DFT results

Q: What does DFT (r2SCAN) give for C54-TiSi$_{2}$ (under uniaxial strain of +1.2% in the [001] direction)?
A: The volume is 14.1 Å³ per atom.
Experiment gives unstrained TiSi2 (Fddd) a volume of 14.14 Å³/atom (diffraction).

Q: What does DFT (PBEsol) give for CdSnZn$_{2}$Te$_{4}$ (I$\bar{4}$, #82) (under uniaxial strain of +1.5% in the [001] direction)?
A: The volume is 33.2 Å³ per atom.